formula & space group & system & experiment & functional & V/N [Å^3/atom] \\
\hline
LiMnRhO4 & Imma & +2% uniaxial strain along [100] & - & PET-OMat-S (machine-learned potential) & 11 \\
Ag5HgSbO6 & P-31c & - & - & MACE-MPA-0 (machine-learned potential) & 15 \\
trigonal Se & P3$_{2}$21, #154 & -2% isotropic strain within the (0001) plane & unstrained Se (P3121): volume = 27.26 Å³/atom (diffraction) & r2SCAN+D3(BJ) & 26 \\
Pb$_{2}$ZrTiO$_{6}$ & Amm2, #38 & -1% axial strain in the [100] direction & - & GGA-PBEsol & 13 \\
WC-type VN & P-6m2 & - & VN (Fm-3m): volume = 8.82 Å³/atom (293 K, diffraction) & GGA-PBE & 9 \\
AlBN2 & P-3m1 & at 2 GPa & - & SevenNet-0+D3(BJ) (machine-learned potential) & 11 \\
SnGeSi$_{2}$O$_{8}$ & Pm, #6 & -2% isotropic strain within the (001) plane & - & rigid-ion Morse (force field) & 9 \\
ZrN & P6$_{3}$/mmc, #194 & P-3m1 before relaxation & ZrN (Fm-3m): volume = 11.99 Å³/atom (diffraction) & GGA-PBEsol & 12 \\
NbMnCoAl & F-43m, #216 & -1% isotropic strain within the (001) plane & - & r²SCAN & 13 \\
SiGe$_{7}$ & P3m1, #156 & -3% axial strain in the [0001] direction & - & DFT-LDA & 21 \\
Sr$_{2}$TiNbO$_{6}$ & P4/mmm, #123 & +1% isotropic strain within the (001) plane & - & GGA-PBEsol & 13 \\
Al$_{3}$B$_{5}$N$_{8}$ & Pmm2, #25 & under an applied pressure of 1 GPa & - & rev-vdW-DF2 & 10 \\
Pb$_{2}$HfZrO$_{6}$ & P4/mmm, #123 & under an applied pressure of 16 GPa & - & DFT-LDA & 13 \\
SnGePb$_{6}$ & P-42m, #111 & - & - & GGA-PBE & 40 \\
CsCl-type CsAu & Pm-3m & at 6 GPa & CsAu (Pm-3m) at ambient pressure: volume = 38.71 Å³/atom (diffraction) & GGA-PBEsol & 29 \\
TiSe & P6$_{3}$/mmc, #194 & +2.4% isotropic strain within the (0001) plane & unstrained TiSe (P63/mmc): volume = 17.06 Å³/atom (diffraction) & vdW-DF-C09 & 18 \\
TaZrSi$_{2}$ & R-3m, #166 & -2% isotropic strain within the (0001) plane & - & GGA-PBEsol & 18 \\
Pb3GeSn2 & P3m1 & - & - & GGA-PBE & 38 \\
GaAlBN$_{3}$ & Cm, #8 & - & - & rev-vdW-DF2 & 9 \\
In2PSb & P3m1 & - & - & GGA-PBEsol & 30 \\
HfZr$_{2}$N$_{3}$ & P2$_{1}$/m, #11 & +1.5% axial strain in the [100] direction & - & PET-OMat-S (machine-learned potential) & 12 \\
NiAg$_{2}$Hg & C2/m, #12 & -1.6% isotropic strain within the (100) plane & - & MACE-MPA-0 (machine-learned potential) & 17 \\
AlB$_{3}$As$_{4}$ & Imm2, #44 & - & - & r2SCAN+D3(BJ) & 16 \\
WMoS$_{2}$Se$_{2}$ & Pm, #6 & +1% isotropic strain within the (001) plane & - & PET-OMAD-S+D3(BJ) (machine-learned potential) & 18 \\